First-principles data

crystal	space group	case	method	atomic volume [A^3/atom]	expt.
BaAl2Si2	P-3m1	-	PET-OMat-S (machine-learned potential)	24.7	BaAl2Si2 (Pnma): volume 23.16 Å³/atom (298 K, diffraction)
Fe2CoGe	P4/mmm	+1% (100) biaxial strain	PET-OMat-S (machine-learned potential)	11.9	-
Ba2ZnAl7	P-4m2	-	HSE03	23.3	-
HfCo2Ag	P4/mmm	-	PET-OMat-S (machine-learned potential)	14.4	-